Calculated properties

When MgCdZn4O6 [P3m1] is calculated with DFT-PBEsol, the volume per atom is 12.4 A^3/atom. We ran hybrid DFT (HSE06) on ordered GaAs₀.₈Sb₀.₂ [R3m, no. 160] (at 6 GPa) and found that its volume per atom is 22.4 A^3/atom. We ran mBEEF on HfYB4 [Pmmm] and found that its volume per atom is 10.8 A^3/atom. We ran PET-OMAD-S (machine-learned potential) on GaAlS2Se [Cm] and found that its volume per atom is 22.4 A^3/atom. We ran TM on Cs2YLuS4 [P-3m1] and found that its volume per atom is 27.9 A^3/atom. When ZrAuGe₂ [P4/nmm, no. 129] is calculated with SevenNet-l3i5 (machine-learned potential), the volume per atom is 18.4 A^3/atom. When MgSn₂S₂Se [Immm, no. 71] is calculated with mBEEF, the volume per atom is 23.3 A^3/atom. We ran SevenNet-0 (machine-learned potential) on Ga₃AlPN₃ [Pm, no. 6] (uniaxial [100] strain of -1.6%) and found that its volume per atom is 13.4 A^3/atom. When Mg2GeSe4 [I-42m] is calculated with DFT (r2SCAN), the volume per atom is 27.7 A^3/atom. When Zn₅In₂S₈ [I-4m2, no. 119] is calculated with PET-OMat-S (machine-learned potential), the volume per atom is 22.3 A^3/atom. When ordered Ga₀.₅Al₀.₅BN₂ [Amm2, no. 38] (-0.75% equibiaxial strain in (001)) is calculated with PET-OMat-S (machine-learned potential), the volume per atom is 8.3 A^3/atom. We ran hybrid DFT (HSE06) on Cu₂FeSiS₄ [I-42m, no. 121] (remark: not the ground state) and found that its volume per atom is 18.4 A^3/atom. We ran DFT-PBEsol on Ga₂AsBi [R3m, no. 160] and found that its volume per atom is 27.1 A^3/atom. When Sr₃Zn₃BiAs₂H₃ [R3, no. 146] (at 5 GPa) is calculated with DFT (r2SCAN), the volume per atom is 18.2 A^3/atom. When Ba₄Tl₃InP₄ [Cm, no. 8] is calculated with optPBE-vdW, the volume per atom is 33.1 A^3/atom. When SrCdZn₂Si₂ [P-3m1, no. 164] is calculated with optB86b-vdW, the volume per atom is 20.4 A^3/atom. We ran rSCAN on Nb₂AlSb₃ [P-4m2, no. 115] and found that its volume per atom is 20.4 A^3/atom. We ran DFT (LDA) on Pb4SnTe5 [R-3m] and found that its volume per atom is 31.8 A^3/atom. We ran r2SCAN+SOC on Sr₂Mg₂PdPtSi₄ [C222, no. 21] (+2.25% equibiaxial strain in (100)) and found that its volume per atom is 20.1 A^3/atom. We ran PET-OMat-S (machine-learned potential) on ordered AlP₀.₈As₀.₂ [I-4m2, no. 119] (at 3 GPa) and found that its volume per atom is 20.6 A^3/atom. When Te4As3PSe2 [Cm] is calculated with PET-OMAD-S+D3(BJ) (machine-learned potential), the volume per atom is 23.6 A^3/atom. We ran DFT-PBEsol on KCdSbBrCl5 [P1] and found that its volume per atom is 31.3 A^3/atom. When TiMoTe₄ [P-6m2, no. 187] is calculated with DFT (LDA), the volume per atom is 24.2 A^3/atom. When BaAu₂Si₂ [Fmmm, no. 69] is calculated with DFT (r2SCAN), the volume per atom is 21.3 A^3/atom. When Na₂LiRhCl₆ [R3, no. 146] (uniaxial [0001] strain of +0.8%) is calculated with vdW-DF, the volume per atom is 25.2 A^3/atom. We ran optB88-vdW on wurtzite CdTe (uniaxial [0001] strain of -0.5%) and found that its volume per atom is 36.5 A^3/atom. Experiment gives unstrained CdTe (F-43m) a volume of 34.01 Å³/atom (diffraction). When LiO₂Cl [Cmcm, no. 63] (at 2 GPa) is calculated with BEEF-vdW, the volume per atom is 14.1 A^3/atom. Experiment gives LiO2Cl (P42/ncm) at ambient pressure a volume of 14.35 Å³/atom (293 K, diffraction). We ran DFT-PBEsol on Hf₃VP₄ [P3m1, no. 156] and found that its volume per atom is 16.5 A^3/atom. When NiCo2Al3 [P4/mmm] is calculated with DFT (r2SCAN), the volume per atom is 11.4 A^3/atom. When tetragonal scheelite BiVO4 [I41/a] is calculated with DFT-PBEsol, the volume per atom is 12.6 A^3/atom. When BiVO4 (Pbcn) is measured, the volume is 13.44 Å³/atom (diffraction). We ran r2SCAN+rVV10 on ScCoPdIn [F-43m, no. 216] and found that its volume per atom is 16.3 A^3/atom. We ran PET-OMAD-S (machine-learned potential) on Sr4SnS5 [I4/mmm] and found that its volume per atom is 26.1 A^3/atom.